DFT results

vdW-DF-cx predicts that AlBNSb in P-6m2 (remark: without LO-TO splitting) has a highest phonon wavenumber at q = 0 (without LO–TO splitting) of 914 cm^-1. DFT (PBEsol) predicts that Ga2AlSb3 in P3m1 (remark: without LO-TO splitting) has a highest phonon wavenumber at q = 0 (without LO–TO splitting) of 323 cm^-1. DFT (r2SCAN) gives In4TeSe2S in Cm a heat of formation of -0.51 eV/atom. DFT (LDA) gives BaPbSn2O6 in Cm a calculated E_g (direct) of 1.651 eV. revPBE gives MnFeRh2 in P4/mmm a density of states within about 0.4 eV of the Fermi energy of 0.905 states/eV per atom and a maximum atom-resolved spin moment of 3.338 Bohr magnetons. PET-MAD-S 1.6+D3(BJ) (machine-learned potential) predicts that TiSi2O6 in C2 (+1.6% biaxial strain in the (001) plane) has a strain energy of 1.314 meV atom⁻¹ and a mean biaxial stress (tension positive) of 0.871 GPa. PBE+D3(BJ) predicts that W3NbS4Te4 in P3m1 has a mean atomic volume of 20.7 Å3/atom. DFT (PBEsol) predicts that CaCH2O3Cl in C2/m (-1.5% biaxial strain in the (001) plane) has a mean atomic volume of 11.4 Å3/atom. Measurements on unstrained CaCH2O3Cl (C2/m) find a volume of 11.88 Å³/atom (diffraction). PBE+U predicts that TiGeO4 in P-421m has a m_e* of 1.48 m0. DFT (PBEsol) predicts that Cu2GaAlO4 in P-3m1 has an elastic stiffness coefficient c33 of 539.1 GPa and an elastic stiffness coefficient c44 of 33.43 GPa. SevenNet-l3i5+D3(BJ) (machine-learned potential) gives PbSi5N8 in R-3m a heat of formation of -0.52 eV/atom. DFT (PBEsol) predicts that ordered Mg0.8Zn0.2O in R-3m (-1.5% uniaxial strain along [0001], other dimensions held) has a calculated band-gap energy of 3.51 eV. r2SCAN+rVV10 predicts that SnZrSSe3 in P3m1 (remark: doubtful: it includes the strain energy of another functional's geometry) has a heat of formation of -1.08 eV/atom. DFT (PBEsol) predicts that YInSc2O6 in R32 (at 16 GPa) has a cell parameter a of 5.454 Å, a c-axis lattice parameter of 13.05 Å, a ρ of 5.774 g/cm3, an average nearest-neighbor distance of 2.025 Å, a smallest first-neighbour distance of yttrium of 2.110 Å and a maximum distance from Y to its first-shell neighbors of 2.110 Å. MACE-MPA-0 (machine-learned potential) predicts that HfZr5N6 in C2/m has a shear modulus (VRH average) of 128.3 GPa and a Young's modulus (Voigt–Reuss–Hill average) of 329.5 GPa. DFT (PBEsol) gives Hf2SnGeO8 in Cmm2 a calculated E_g (direct) of 2.479 eV. DFT (LDA) predicts that Rb2Ca2AsSb in P4mm (+0.5% biaxial strain in the (001) plane) has a calculated E_g (direct) of 1.548 eV. optB88-vdW gives C15 ZrFe2 in Fd-3m (-0.75% uniaxial strain along [110]) a total magnetic moment per atom of 0.92 μB/atom. Measurements on unstrained ZrFe2 (C15, Fd-3m) find a saturation moment per atom of 1.07 μB. DFT (PBE) gives SrMn9P5 in P63/mmc a calculated gap between occupied and unoccupied bands at the sampled k-points (may overestimate the band gap, reported as 0 below 0.1 eV) of 0.00 eV. MACE-MPA-0+D3(BJ) (machine-learned potential) gives In2GaAlO6 in P-6m2 (remark: without LO-TO splitting) a highest phonon wavenumber at q = 0 (without LO–TO splitting) of 704 cm^-1. DFT (PBEsol) gives ordered Hg0.5Zn0.5S in Cm (+0.75% biaxial strain in the (010) plane) a mean atomic volume of 22.3 Å3/atom. rigid-ion Morse (force field) predicts that cubic SrSnO3 in Pm-3m has a ΔE (vs. I4/mcm phase) of 3.72 meV atom⁻¹. DFT (PBE) predicts that Rb2KCoPb4 in Pmmn has a cell parameter a of 6.898 Å, a lattice parameter b of 14.35 Å and a c-axis lattice parameter of 6.480 Å. DFT (PBEsol) gives NiHgAl4 in R-3m (-3% biaxial strain in the (0001) plane) a density of states within about 0.2 eV of the Fermi energy of 0.294 states/eV per atom, a strain energy of 14.92 meV atom⁻¹ and a mean biaxial stress (tension positive) of -4.723 GPa. DFT (PBEsol) predicts that a free-standing 2D crystal of ordered W0.5Mo0.5S2 (+3% uniaxial strain in its plane, at right angles to a shortest lattice vector) has a cell parameter a of 3.125 Å, a lattice parameter b of 5.609 Å, an average nearest-neighbor distance of 2.396 Å, a z_max − z_min of the atomic positions of 3.100 Å, a smallest first-neighbour distance of tungsten of 2.397 Å and a maximum distance from W to its first-shell neighbors of 2.414 Å. DFT (PBEsol) predicts that Fe2Ni5 in C2/m (+4.5% biaxial strain in the (001) plane) has a density of states within about 0.2 eV of the Fermi energy of 1.124 states/eV per atom, a spin polarization near E_F of -69.51 %, a maximum atom-resolved spin moment of 2.719 Bohr magnetons, a strain energy of 33.87 meV atom⁻¹ and a mean biaxial stress (tension positive) of 10.00 GPa. DFT (PBE) gives GaIn2BN4 in Pm a m_e* of 0.10 m0. MACE-MPA-0 (machine-learned potential) gives Pt2TiCu9 in P4/mmm a shear modulus (VRH average) of 47.62 GPa, a Young's modulus (Voigt–Reuss–Hill average) of 128.6 GPa, an elastic stiffness coefficient c11 of 184.1 GPa, an elastic stiffness coefficient c12 of 120.2 GPa, an elastic stiffness coefficient c13 of 132.2 GPa and an elastic stiffness coefficient c33 of 155.5 GPa. PW91 gives Sr2TiZrO6 in P4/mmm (on the lattice of Sr2HfZrO6) a calculated E_g (direct) of 2.044 eV. DFT (PBEsol) gives Ba2TiSnO6 in P4/mmm (+1% biaxial strain in the (110) plane) a m_e* of 0.39 m0. DFT (LDA) predicts that FeNiS4 in P2/m (-0.5% uniaxial strain along [100]) has a maximum distance from S to its first-shell neighbors of 2.293 Å and a mean lateral strain ε_lat of 0.139 %. PET-OMAD-S+D3(BJ) (machine-learned potential) predicts that ZrSiC2 in P63mc (+2.4% biaxial strain in the (0001) plane, other dimensions held) has a strain energy of 17.03 meV atom⁻¹ and a mean biaxial stress (tension positive) of 8.248 GPa.